Computed values

[PBE] trigonal Sn3Ge4C [P3m1], -2.25% biaxial strain in the (10-10) plane, other dimensions held: energy relative to the unstrained cell = 12.79 meV/atom, mean in-plane stress, positive in tension = -3.666 GPa
[PBEsol] orthorhombic ordered Ba0.75Sr0.25SnO3 [Pmm2]: volume = 14.0 Å³ per atom
[PBE] fcc nickel, spins alternating (001) planes (remark: doubtful: the average over energy may be far from the value at the Fermi level itself, and can even change the other way): density of states within about 0.4 eV of the Fermi level = 2.151 states/eV per atom
[PBE] tetragonal TbNi10Si2 [P4/nmm]: volume = 12.0 Å³ per atom; vs experiment: volume 12.06 Å³/atom (diffraction)
[r2SCAN] Sc2MgO4 [R3m]: calculated smallest direct gap = 3.816 eV
[PW91] Rh [Fm-3m]: density of states within about 0.2 eV of the Fermi level = 1.384 states/eV per atom, mean Fermi velocity = 5.836 10⁵ m/s
[LDA] hexagonal WPCl [P-6m2]: density of states within about 0.2 eV of the Fermi level = 0.643 states/eV per atom
[MACE-MPA-0 (machine-learned potential)] CuBiTe2 [Pnma]: shear modulus (Hill average) = 12.93 GPa, Young's modulus (Hill average) = 34.81 GPa, Poisson's ratio (Hill average) = 0.346, longitudinal speed of sound in a polycrystal = 2.767 km/s, transverse speed of sound in a polycrystal = 1.343 km/s, elastic Debye temperature = 143.7 K
[GW (G0W0@PBE)] trigonal Ga2AlSb3 [P3m1]: calculated band gap = 0.82 eV
[PET-MAD-S 1.6 (machine-learned potential)] orthorhombic InGa2Sb3 [Imm2], +2% biaxial strain in the (001) plane, other dimensions held: energy relative to the unstrained cell = 7.513 meV/atom, mean in-plane stress, positive in tension = 1.870 GPa
[PBE] rock-salt SrTe [Fm-3m], +3% biaxial strain in the (001) plane: static dielectric constant = 13.8
[r2SCAN] monoclinic ordered Ge0.5Si2.5N4 [Pm], -3% biaxial strain in the (010) plane: hole mass (harmonic mean over directions) = 0.987 m_e, energy relative to the unstrained cell = 35.54 meV/atom, mean in-plane stress, positive in tension = -17.70 GPa
[HSE03] orthorhombic ordered PbZr0.5Ti0.5O3 [Imm2] (remark: doubtful: the cell's symmetry or starting geometry may have kept it from a lower structure): calculated smallest direct gap = 3.958 eV
[GFN1-xTB (tight binding)] hexagonal carborundum [P-6m2], +3.6% biaxial strain in the (0001) plane, other dimensions held: energy relative to the unstrained cell = 70.82 meV/atom, mean in-plane stress, positive in tension = 18.16 GPa
[PBE] WAl [Cmmm]: volume = 15.4 Å³ per atom
[WC] cubic trinickel tetrasulfide [Fd-3m]: density of states within about 0.4 eV of the Fermi level = 0.569 states/eV per atom
[PBEsol+SOC] orthorhombic ordered Zr0.25Ti0.75Si [Cmc21]: density of states within about 0.4 eV of the Fermi level = 0.402 states/eV per atom
[GFN1-xTB (tight binding)] rhombohedral ordered InP0.75As0.25 [R-3m], -0.8% biaxial strain in the (10-10) plane: volume = 19.7 Å³ per atom
[PBEsol] monoclinic PbPdCo2O4 [P2/m], -0.75% uniaxial strain along [010]: longest distance from O to its first shell of neighbours = 2.178 Å, mean transverse strain = 0.194 %
[GFN1-xTB (tight binding)] In3Ga3P5As [P3m1], +1.5% shear strain between [1-100] and [0001]: energy relative to the unstrained cell = 0.359 meV/atom, shear stress = 0.309 GPa
[r2SCAN] SnSi11 [C222], +1.6% biaxial strain in the (001) plane: lattice constant a = 2.760 Å, lattice constant b = 6.967 Å, lattice constant c = 20.78 Å, density = 3.554 g/cm³, mean distance to the nearest neighbour = 2.510 Å, shortest distance from Sn to its first shell of neighbours = 2.760 Å
[PBE] monoclinic ordered Cd0.25Zn0.75S0.75Se0.25 [Cm], +1.6% biaxial strain in the (001) plane, other dimensions held: mean distance to the nearest neighbour = 2.416 Å, shortest distance from Se to its first shell of neighbours = 2.512 Å, longest distance from Se to its first shell of neighbours = 2.536 Å
[PBEsol] tetragonal MnCoPt [I4mm], on the lattice of MnCoNi: magnetic moment = 0.00 μB per atom
[SevenNet-l3i5 (machine-learned potential)] monoclinic ordered Sn0.5Si0.5Se2 [C2] (remark: without LO-TO splitting): highest zone-center phonon = 413 cm⁻¹